Formula & Space group & experiment & Theory & Result \\
\hline
GeSiC2 & P63mc & - & HSE06@PBE & calculated minimum direct energy gap 4.656 eV \\
body-centered cubic columbium & - & volume 18.56 Å³/atom (diffraction) & SevenNet-l3i5 (machine-learned potential) & average volume per atom 18.3 A^3/atom \\